Q: What does AM05 give for TaWCo3Cu (space group R3m) (remark: doubtful: the result may owe much to the strain of another method's geometry)?
A: The density of electronic states g(E) within roughly 0.2 eV on either side of the Fermi level is 1.640 states/eV per atom, the electron spin polarization in an energy window around EF is -18.31 % and the largest local spin magnetic moment μ_spin is 0.495 μ_B.

As measured, unstrained S (P21/c) has a volume of 26.50 Å³/atom (diffraction).
Q: What does rev-vdW-DF2 give for monoclinic S (space group #14) (-1% (010) biaxial strain)?
A: The cell volume per atom is 23.6 Å3/atom.

Task: estimate the DFT (r2SCAN) result for tetragonal Ga4Cu3PdY2 (space group #115).
Answer: cell volume per atom 17.1 Å3/atom

Q: What does hybrid DFT (HSE06) give for monoclinic CdAg2SiS2Se2 (space group #5)?
A: The strong optical absorption onset E_onset at 10 μm⁻¹ is 3.404 eV, the power reflection coefficient at 589 nm is 19.67 %, the n(589 nm) is 2.588, the k at 589 nm is 0.113, the n(193 nm) is 2.198 and the k at 193 nm is 1.465.

Task: estimate the DFT (r2SCAN) result for rhombohedral Tl4CdP4Se (space group #160) (+2.4% axial strain in the [1-100] direction).
Answer: cell volume per atom 28.2 Å3/atom

Experiment gives AlCo2Ti (Fm-3m) a formation enthalpy of -220 kJ/mol, or -0.57 eV/atom (powder, 298 K, high-temperature direct synthesis calorimetry).
Task: estimate the LAK result for L21 AlCo2Ti (remark: doubtful).
Answer: enthalpy of formation -0.52 eV atom⁻¹

Task: estimate the DFT (r2SCAN) result for rhombohedral Bi2ZnK2Cs2 (space group #166).
Answer: cell volume per atom 49.3 Å3/atom

Task: estimate the r2SCAN+D3(BJ) result for chalcostibite CuSbS2.
Answer: median photon energy hν for optical transitions 3.344 eV

Task: estimate the DFT-PBEsol result for rhombohedral Ga2ZnCuSc4 (space group #166).
Answer: enthalpy of formation -0.51 eV atom⁻¹

Q: What does vdW-DF-cx give for W4Ir2PtAg (space group Pmm2) (-1% biaxial strain in the (001) plane)?
A: The density of electronic states g(E) within roughly 0.2 eV on either side of the Fermi level is 0.531 states/eV per atom.

Q: What does DFT (r2SCAN) give for Zn3PbTe4 (space group P-43m) (remark: doubtful: the gap is so narrow that the bands may be inverted)?
A: The effective mass of electrons is 0.16 mₑ.

Task: estimate the DFT (r2SCAN) result for tetragonal ordered Hf0.5Ti0.5IrCoGa (space group #115).
Answer: cell volume per atom 14.2 Å3/atom

Task: estimate the LDA+U result for CuBiO2 (space group P63/mmc).
Answer: directional harmonic mean hole mass ⟨1/mh*⟩⁻¹ 1.279 mₑ

Q: What does DFT (LDA) give for orthorhombic ordered Zr0.5Ti0.5TaN2 (space group #25) (-1% (001) biaxial strain)?
A: The density of electronic states g(E) within roughly 0.2 eV on either side of the Fermi level is 0.357 states/eV per atom.

Q: What does OFR2 give for ZrMo2Si3C6 (space group P3m1) (remark: doubtful: it includes the strain energy of another functional's geometry)?
A: The enthalpy of formation is 0.04 eV atom⁻¹.

Task: estimate the DFT (r2SCAN) result for chalcopyrite CdGeP2 (space group I-42d).
Answer: bulk modulus B0 74 GPa

Q: What does DFT-PBEsol give for tetragonal Ir6CrZr (space group #123) (in the unit cell of TaCrIr6)?
A: The density of electronic states g(E) within roughly 0.2 eV on either side of the Fermi level is 0.656 states/eV per atom, the electron spin polarization in an energy window around EF is 24.24 % and the largest local spin magnetic moment μ_spin is 0.826 μ_B.

Q: What does r2SCAN+D3(BJ) give for triclinic CF5NS2 (space group #2) (at a pressure of 6 GPa)?
A: The computed band-gap energy is 3.20 eV.

Task: estimate the DFT (r2SCAN) result for orthorhombic PtMg2O4 (space group #65).
Answer: cell volume per atom 11.0 Å3/atom

Task: estimate the hybrid DFT (HSE06) result for orthorhombic LiAu3La4 (space group #25).
Answer: density of electronic states g(E) within roughly 0.2 eV on either side of the Fermi level 0.710 states/eV per atom

Q: What does DFT (r2SCAN) give for Au5AgSb (space group P4/mmm)?
A: The density of electronic states g(E) within roughly 0.2 eV on either side of the Fermi level is 0.392 states/eV per atom.

Task: estimate the HSE06+D3(BJ) result for triclinic C22H15F2O6P (space group #1) (remark: doubtful).
Answer: directional harmonic mean hole mass ⟨1/mh*⟩⁻¹ 2.412 mₑ

Task: estimate the DFT (r2SCAN) result for tetragonal Rh2ScYbTe2 (space group #115) (-1% (001) biaxial strain).
Answer: lattice constant a 4.452 angstrom, lattice parameter c 6.447 angstrom, mass density 8.824 g/cc, mean NN distance 2.726 angstrom, shortest Rh nearest-neighbour distance 2.677 angstrom and longest Rh–neighbour distance in the first coordination sphere 2.823 angstrom

Q: What does DFT-PBEsol give for antiperovskite SnBa3O (space group #221) (+1.5% (001) biaxial strain)?
A: The computed band-gap energy is 0.00 eV.